* BaSrGd4O8 (Pmc21): PBE+U formation energy per atom -3.62 eV per atom
* BaSnO3 (Imma): PBE me* 0.13 m₀ [experiment: BaSnO3 (phase not stated): electron mass = 0.19 m_e (film, La-doped, extrapolated to conduction band minimum, IR spectroscopy and ellipsometry)]
* WSiO4 (P4/mmm), at a pressure of 5 GPa: RPBE cell volume per atom 9.2 Å^3/atom
* MoSe2, sheet, +1% uniaxial strain in its plane, at right angles to a shortest lattice vector: PBE E(ε) − E(0) 0.998 meV atom⁻¹, in-plane uniaxial stress (+ tensile, − compressive) 0.987 N/m
* rock-salt TaC: PBE cell volume per atom 11.2 Å^3/atom [experiment: volume = 11.04 Å³/atom (diffraction)]
* B3Al2P5 (C2): PBE cell volume per atom 15.0 Å^3/atom
* InGa3Se4 (P3m1), (0001) in-plane biaxial strain of -1%: HSE06@PBE calculated band gap Eg 1.47 eV
* Na2FCl (R-3m): PBEsol low-frequency dielectric constant 6.8
* PbSnSe2Te (R3m): rVV10 cell volume per atom 30.2 Å^3/atom
* SrAl2ZrO6 (R32): PBEsol calculated smallest direct gap 3.563 eV
* 2H β-GaSe, (0001) in-plane biaxial strain of +0.8%: PET-MAD-S 1.6+D3(BJ) (machine-learned potential) E(ε) − E(0) 1.161 meV atom⁻¹, average in-plane normal stress (+ tensile, − compressive) 0.935 GPa
* TaSiC2 (P3m1): LDA (remark: doubtful: it includes the strain energy of another functional's geometry) formation energy per atom 0.04 eV per atom
* Hg2PbSnS4 (Cmmm): PBEsol formation energy per atom -0.30 eV per atom
* Ga4Te3Se (P-3m1), P-3m1 chemical order, 17% hetero-pairs: r2SCAN+rVV10 calculated band gap Eg 0.48 eV
* FeIr3 (Pm-3m): PBE (remark: not the ground state) cell volume per atom 14.0 Å^3/atom
* Ti2TaVO8 (Cmm2): PBE (remark: doubtful: it includes the strain energy of another functional's geometry) formation energy per atom -2.80 eV per atom
* Rb2Au2Zr2PN3 (Fmm2): PBEsol (remark: doubtful) me* 0.26 m₀
* TiIn (R-3m): PBEsol D(E) averaged from about 0.2 eV below to about 0.2 eV above EF 1.117 states/eV per atom, Fermi velocity averaged over the Fermi surface 2.634 10⁵ m/s
* In2AlPSb2 (Cm), (001) in-plane biaxial strain of +1.6%: optB88-vdW cell volume per atom 31.2 Å^3/atom
* BaLaCuBO5 (P4bm), +4.5% shear strain between [001] and [100]: PBEsol D(E) averaged from about 0.4 eV below to about 0.4 eV above EF 0.102 states/eV per atom, E(ε) − E(0) 3.493 meV atom⁻¹, shear stress τ 1.955 GPa
* LaLuAl2O6 (P-3m1): r²SCAN calculated smallest direct gap 4.493 eV
* CrWO5 (P4/n): PBE+U maximum local spin moment 2.480 μ_B
* MgBr2, sheet: PBEsol minimum optical phonon frequency ω_min at the Γ point (imaginary modes negative) 91.01 1/cm
* NbFe6Ge6 (P6/mmm): PBEsol cell volume per atom 12.8 Å^3/atom [experiment: volume = 13.40 Å³/atom (diffraction)]
* FeCoPd (P3m1): LDA magnetic moment per atom 1.54 μB/atom
* WMoTe4, 2D slab, uniaxially strained in-plane by +1.5%, normal to a shortest lattice vector, remaining dimensions unchanged: GLLB-SC calculated smallest direct gap 1.564 eV
* AgH4GaO4 (P2/m): HSE06@PBE calculated band gap Eg 2.65 eV
* AuZn (P63/mmc): PBEsol formation energy per atom -0.12 eV per atom [experiment: AuZn (Pm-3m): formation enthalpy = -46.1 kJ/mol, or -0.239 eV/atom (298 K)]
* cubic PbTiO3 (Pm-3m), started as Pmmm: PBEsol cell volume per atom 12.1 Å^3/atom [experiment: PbTiO3 (P4mm): volume = 12.68 Å³/atom (298 K, diffraction)]
* Ag2Pb (Fm-3m): revPBE+D3(BJ) (remark: doubtful) D(E) averaged from about 0.2 eV below to about 0.2 eV above EF 0.387 states/eV per atom
* Al2O3 (R-3): PBE+D3(BJ) minimum optical phonon frequency ω_min at the Γ point (imaginary modes negative) 271.5 1/cm, mean clamped-ion dielectric constant 3.150, directionally averaged long-wavelength refractive index 1.775, linear birefringence (e-ray index minus o-ray index) -0.042 [experiment: Al2O3 (corundum, R-3c): size of the birefringence = 0.008 (ruby and sapphire varieties); Al2O3 (phase not stated): electronic permittivity = 3.1 (square of refractive index); Al2O3 (sapphire, R-3c): refractive index = 1.77 (visible)]
* WCu (R-3m): PBEsol D(E) averaged from about 0.2 eV below to about 0.2 eV above EF 0.620 states/eV per atom, Fermi velocity averaged over the Fermi surface 5.787 10⁵ m/s